Simulation summary

formula	symmetry	functional	remark	formation energy [eV/atom]	lab value
IrCuAl₆	P6̄m2	revPBE	-	-0.28	-
Ge₃Si₃N₈	R3̄m	PET-OMat-S (machine-learned potential)	-	-0.43	-
TiGe	F4̄3m	DFT (PBE)	-	0.42	-
CaHgSnSe₃	P6̄	DFT (PBE)	-	-0.59	-
Pt₂SSeTe₂	P3m1	rSCAN	doubtful: it includes the strain energy of another functional's geometry	-0.39	-
Re₄S₃Se₂Te₃	P3m1	DFT-LDA	doubtful: it includes the strain energy of another functional's geometry	-0.09	-
CoTi	Pm-3m	DFT (PBEsol)	-	-0.41	formation enthalpy -82.6 kJ/mol (298 K, direct synthesis calorimetry)
PtSi (platinum monosilicide)	P6₃mc	r2SCAN meta-GGA	-	-0.42	PtSi (Pnma): formation enthalpy -120 kJ/mol (298.15 K)
TiMoSe4	P-6m2	r²SCAN+rVV10	doubtful: it includes the strain energy of another functional's geometry	-0.93	-
Nb₆WC₂N₅	P3m1	PW91	doubtful: it includes the strain energy of another functional's geometry	-0.98	-
Ga4Se3S	P3m1	optB88-vdW	-	-0.66	-
NbWSSe₃	P3m1	r2SCAN meta-GGA	doubtful: it includes the strain energy of another functional's geometry	-0.83	-
PbSnO₃ (lead metastannate)	Amm2	DFT-LDA	doubtful: it includes the strain energy of another functional's geometry	-1.66	-
RuAl2	Fddd	r2SCAN meta-GGA	-	-0.77	-
ZrTaNb₂N₄	P3m1	DFT (PBEsol)	-	-1.41	-
Zn₅SSe₂Te₂	Imm2	r2SCAN meta-GGA	-	-0.72	-